Simulation summary

[DFT-PBEsol] Mg2NSc (#166), at the lattice parameters of Mg2InN: Voigt–Reuss–Hill shear modulus = 28.99 GPa, Hill-averaged Young's modulus = 76.49 GPa, second-order elastic constant C11 = 158.8 GPa, second-order elastic constant C12 = 41.99 GPa, second-order elastic constant C13 = 33.06 GPa, second-order elastic constant C33 = 111.2 GPa
[MACE-MPA-0 (machine-learned potential)] NiP3Rh4Sr2 (#115): Voigt–Reuss–Hill shear modulus = 40.08 GPa, Hill-averaged Young's modulus = 109.0 GPa, second-order elastic constant C11 = 167.5 GPa, second-order elastic constant C12 = 92.10 GPa, second-order elastic constant C13 = 111.8 GPa, second-order elastic constant C33 = 221.6 GPa
[DFT (LDA)] HgTe (F-43m): Voigt–Reuss–Hill shear modulus = 15.14 GPa, Hill-averaged Young's modulus = 41.01 GPa, second-order elastic constant C11 = 58.40 GPa, second-order elastic constant C12 = 41.43 GPa, second-order elastic constant C44 = 22.30 GPa, Poisson's ratio (Voigt–Reuss–Hill average) = 0.355 [observed: shear modulus 14.7 GPa, Young's modulus 39.4 GPa (290 K, Hill average from single-crystal stiffnesses), C11 54.8 GPa (zincblende, 290 K), C12 38.1 GPa (zincblende, 290 K), C44 20.4 GPa (single crystal, 290 K), Poisson's ratio 0.344 (isotropic average of measured elastic constants)]
[rVV10] Sr2CdZnO2S2 (P3m1), on the lattice of Ba2CdZnO2S2: Voigt–Reuss–Hill shear modulus = 21.12 GPa, Hill-averaged Young's modulus = 52.97 GPa, second-order elastic constant C11 = 70.06 GPa, second-order elastic constant C12 = 23.27 GPa, second-order elastic constant C13 = 19.55 GPa
[EAM (force field)] Ni7Pt (#187): Voigt–Reuss–Hill shear modulus = 72.74 GPa, Hill-averaged Young's modulus = 193.1 GPa, second-order elastic constant C11 = 314.8 GPa, second-order elastic constant C12 = 163.8 GPa, second-order elastic constant C13 = 110.1 GPa, second-order elastic constant C33 = 288.8 GPa
[MEAM (force field)] Co2MnNi9 (#123): Voigt–Reuss–Hill shear modulus = 85.90 GPa, Hill-averaged Young's modulus = 223.8 GPa, second-order elastic constant C11 = 261.7 GPa, second-order elastic constant C12 = 152.5 GPa, second-order elastic constant C13 = 153.1 GPa, second-order elastic constant C33 = 261.2 GPa
[PET-OMat-S (machine-learned potential)] HfO3Zn (#148), at the lattice parameters of ZnTiO3: Voigt–Reuss–Hill shear modulus = 53.67 GPa, Hill-averaged Young's modulus = 149.9 GPa, second-order elastic constant C11 = 366.8 GPa, second-order elastic constant C12 = 260.2 GPa, second-order elastic constant C13 = 186.0 GPa, second-order elastic constant C33 = 261.4 GPa
[DFT-r2SCAN] CdI2O2Sr2 (#12): Voigt–Reuss–Hill shear modulus = 14.86 GPa, Hill-averaged Young's modulus = 38.96 GPa, Poisson's ratio (Voigt–Reuss–Hill average) = 0.311, longitudinal sound speed in the polycrystalline material = 3.232 km s⁻¹, vt (polycrystal) = 1.693 km s⁻¹
[SevenNet-0+D3(BJ) (machine-learned potential)] K2HgCl4 (C2/m) (remark: doubtful: it relaxed to a cell whose proportions differ from the given one's by over 8%): Voigt–Reuss–Hill shear modulus = 6.72 GPa, Hill-averaged Young's modulus = 18.31 GPa, Poisson's ratio (Voigt–Reuss–Hill average) = 0.362, longitudinal sound speed in the polycrystalline material = 2.958 km s⁻¹, vt (polycrystal) = 1.375 km s⁻¹, θD from the mean sound velocity = 151.7 K
[DFT (LDA)] AsSi (#160), at the lattice parameters of SiP: Voigt–Reuss–Hill shear modulus = 40.70 GPa, Hill-averaged Young's modulus = 101.3 GPa, second-order elastic constant C11 = 194.6 GPa, second-order elastic constant C12 = 54.96 GPa, second-order elastic constant C13 = 29.05 GPa, second-order elastic constant C33 = 67.33 GPa
[MACE-MPA-0 (machine-learned potential)] Co2NbPb (#225): Voigt–Reuss–Hill shear modulus = 30.03 GPa, Hill-averaged Young's modulus = 84.97 GPa, second-order elastic constant C11 = 183.3 GPa, second-order elastic constant C12 = 157.3 GPa, second-order elastic constant C44 = 51.97 GPa, Poisson's ratio (Voigt–Reuss–Hill average) = 0.415
[DFT-r2SCAN] GePb4S2Se3 (#166): Voigt–Reuss–Hill shear modulus = 33.07 GPa, Hill-averaged Young's modulus = 82.82 GPa, second-order elastic constant C11 = 96.29 GPa, second-order elastic constant C12 = 27.44 GPa, second-order elastic constant C13 = 42.04 GPa